| compound | symmetry | case | method | remark | result | measured |
|---|---|---|---|---|---|---|
| N | P-1 | - | rev-vdW-DF2 | - | electron effective mass 1.35 electron masses | - |
| MoY2Ba3O9 | P-3m1 | - | r²SCAN-L | - | computed smallest direct gap 2.175 eV | - |
| ordered RaSrSi0.5Ge0.5 | P-4m2 | - | HSE06 | - | volume 42.5 Å³ per atom | - |
| 2H-NbS2 | P63/mmc | started as trigonal prismatic (2H) | LDA | - | volume 18.5 Å³ per atom | - |
| manganese(II) telluride | P4/nmm | - | rVV10 | not the ground state | volume 22.8 Å³ per atom | MnTe (P63/mmc): volume 25.25 Å³/atom (diffraction) |
| Sn2Ga4FeSc2 | I4/mmm | -0.75% biaxial strain in the (001) plane | MACE-MPA-0 (machine-learned potential) | - | energy relative to the unstrained cell 0.874 meV/atom; mean in-plane stress, positive in tension -0.991 GPa | - |
| TaSr2NO3 | Immm | +1.5% biaxial strain in the (001) plane | HSE06 | - | volume 15.0 Å³ per atom | - |
| AlIrO4 | I4_1md | - | r2SCAN | - | lattice constant a 6.271 Å; lattice constant c 5.979 Å; density 8.001 g/cm³; mean distance to the nearest neighbour 1.890 Å; shortest distance from Ir to its first shell of neighbours 1.920 Å; longest distance from Ir to its first shell of neighbours 1.979 Å | - |